{"formula": "AuAg", "sg": "Pmmn", "case": "(010) surface, 6.1 Å film", "xc": "EAM (force field)", "surface energy [J/m²]": 1.02}
{"formula": "GeSi2C2Sn", "sg": "P3m1", "case": "N substituting for C (next to 3 Si and 1 Sn), 1 in 8", "xc": "r²SCAN", "density of states within about 0.4 eV of the Fermi level [states/eV per atom]": 0.090}
{"formula": "D022 VAl3", "sg": "I4/mmm", "xc": "r²SCAN", "computed band gap [eV]": 0.00}
{"formula": "LiO4Cl", "sg": "Cmcm", "xc": "PBE", "remark": "doubtful", "formation energy [eV per atom]": -0.55, "experiment": "LiO4Cl (orthorhombic, Pnma): formation enthalpy = -384 kJ/mol (298 K)"}
{"formula": "BiSbSe3", "sg": "R3m", "xc": "r2SCAN+D3(BJ)", "remark": "doubtful: it includes the strain energy of another functional's geometry", "formation energy [eV per atom]": -0.35}
{"formula": "Th2N2BrCl", "sg": "P2_1/m", "case": "Te-for-Br substitution, 1 of 4 replaced", "xc": "r²SCAN", "lattice constant a [Å]": 7.543, "lattice constant b [Å]": 4.096, "lattice constant c [Å]": 8.189, "mean distance from the doped site to its 18 nearest neighbours [Å]": 3.637, "change in volume per atom [%]": 2.462}
{"formula": "hafnium titanium carbide Hf7TiC5", "sg": "Cm", "xc": "revTPSS", "remark": "doubtful: it includes the strain energy of another functional's geometry", "formation energy [eV per atom]": -0.90}
{"formula": "nickel monosilicide", "sg": "Pmmn", "xc": "PBEsol", "formation energy [eV per atom]": -0.54, "experiment": "NiSi (Pnma): formation enthalpy = -89.6 kJ/mol (298 K)"}
{"formula": "AgAl3", "case": "(11-20) film, about 10 Å thick, with Hg for the outermost Ag", "xc": "PBEsol", "mean distance to the nearest neighbour [Å]": 2.737, "height between the outermost atoms [Å]": 9.107, "distance from a replaced site to the nearest atom of the rest of the film [Å]": 2.753}
{"formula": "B2 TiRu", "sg": "Pm-3m", "case": "W substituting for Ti, 1 in 16", "xc": "r²SCAN", "density of states within about 0.4 eV of the Fermi level [states/eV per atom]": 0.322}
{"formula": "vanadium manganese silicide VMnSi4", "sg": "C2/m", "case": "(100) slab, film thickness 15.1 Å", "xc": "MACE-MPA-0 (machine-learned potential)", "surface energy [J/m²]": 1.52}
{"formula": "BaTaS3", "case": "(10-10) film, about 12 Å thick, with O for the outermost S", "xc": "PBE", "mean distance to the nearest neighbour [Å]": 2.498, "height between the outermost atoms [Å]": 8.994, "distance from a replaced site to the nearest atom of the rest of the film [Å]": 2.015}
{"formula": "VPtNi intermetallic", "sg": "Imm2", "case": "(010) slab, film thickness 7.3 Å", "xc": "PBEsol", "work function [eV]": 4.65}
{"formula": "Al6GaBAs8", "sg": "P3m1", "xc": "PBE", "remark": "doubtful: the cell and its end members may not have kept one structure", "energy of mixing from Al3GaAs4 and Al3BAs4 in the P3m1 structure [meV/atom]": 9.172}
{"formula": "β-trisilicon tetranitride", "xc": "PBE+D3(BJ)", "computed band gap [eV]": 4.24, "experiment": "Si3N4 (amorphous): band gap = 5.0 eV (298 K)"}
{"formula": "Ru2Al3 intermetallic", "sg": "I4/mmm", "xc": "LDA", "density of states within about 0.2 eV of the Fermi level [states/eV per atom]": 0.263}
{"formula": "zirconium(IV) silicate(100)", "sg": "I-4m2", "case": "film thickness 5.6 Å", "xc": "PBE", "electron affinity [eV]": 2.70}
{"formula": "InAlB2Sb4(010)", "sg": "Cm", "case": "film thickness 4.0 Å", "xc": "r²SCAN", "remark": "doubtful: it includes the strain energy of another functional's geometry", "surface energy [J/m²]": 0.34}
{"formula": "Ta6In5", "sg": "P63/mmc", "case": "Ag substituting for In (next to 9 Ta), 1 in 20", "xc": "PET-OMAD-S (machine-learned potential)", "substitution energy [eV]": 0.81}
{"formula": "NiAs-type SnCu", "sg": "P6_3/mmc", "xc": "PBEsol", "density of states within about 0.2 eV of the Fermi level [states/eV per atom]": 0.329, "mean Fermi velocity [10⁵ m/s]": 11.60}
{"formula": "L12 MnNi3(111)", "case": "film thickness 4.0 Å", "xc": "PBEsol", "surface energy [J/m²]": 2.38}
{"formula": "Hf4CN3", "sg": "C2/m", "xc": "r²SCAN", "lattice constant a [Å]": 10.65, "lattice constant b [Å]": 3.212, "lattice constant c [Å]": 5.566, "density [g/cm³]": 13.59, "mean distance to the nearest neighbour [Å]": 2.255, "β of the conventional cell [°]": 99.96}
{"formula": "TiNb3", "sg": "Fm-3m", "xc": "MACE-MPA-0 (machine-learned potential)", "shear modulus (Hill average) [GPa]": 6.60, "Young's modulus (Hill average) [GPa]": 19.46, "highest zone-centre vibration of the computed cell [cm⁻¹]": 210.2, "energy of mixing from Nb and Ti in the Im-3m structure [meV/atom]": -3.296, "experiment": "Ti0.25Nb0.75 (alloy, Im-3m): Young's modulus = 104 GPa (298 K, dynamic impact)"}
{"formula": "iridium", "case": "film with its surfaces parallel to the (111) planes, approx. thickness 11 Å, Ru instead of the outermost Ir", "xc": "r²SCAN", "density of states within about 0.2 eV of the Fermi level [states/eV per atom]": 1.078}
{"formula": "IrAl3", "sg": "C2/m", "case": "(010) surface, 7.3 Å film", "xc": "PBEsol", "surface energy [J/m²]": 1.71}
{"formula": "rhombohedral elemental bismuth(11-20)", "sg": "R-3m", "case": "film thickness 11.5 Å", "xc": "PET-OMAD-S (machine-learned potential)", "surface energy [J/m²]": 0.53, "experiment": "Bi (phase not stated): mean surface energy = 0.55 J/m² (523 K, approximate value)"}
{"formula": "D019 Ti3Sn", "sg": "P63/mmc", "xc": "RPBE", "remark": "doubtful: it includes the strain energy of another functional's geometry", "formation energy [eV per atom]": -0.23}
{"formula": "beta-indium(II) selenide", "case": "freestanding sheet, number of layers: 1", "xc": "PBE+D3(BJ)", "computed band gap [eV]": 1.62, "experiment": "InSe (P63/mmc): band gap = 1.34 eV (as the energy of the lowest free exciton, at 17 K, by optical absorption, on a single crystal)"}
{"formula": "magnesium germanium nitride(11-20)", "sg": "P3m1", "case": "film thickness 4.9 Å", "xc": "PBE+D3(BJ)", "remark": "doubtful: it includes the strain energy of another functional's geometry", "surface energy [J/m²]": 1.63}
{"formula": "Hf3ZrO8", "sg": "I-42m", "xc": "PBE+D3(BJ)", "formation energy [eV per atom]": -3.48}
{"formula": "Ge5Si3C2(010)", "sg": "Cm", "case": "film thickness 5.5 Å", "xc": "LDA", "remark": "doubtful: it includes the strain energy of another functional's geometry", "surface energy [J/m²]": 1.09}
{"formula": "MgCd5Se3Te3", "sg": "P3m1", "xc": "HSE06@PBE", "computed widest gap near the Fermi level [eV]": 1.052, "computed gap between filled and empty levels [eV]": 1.052}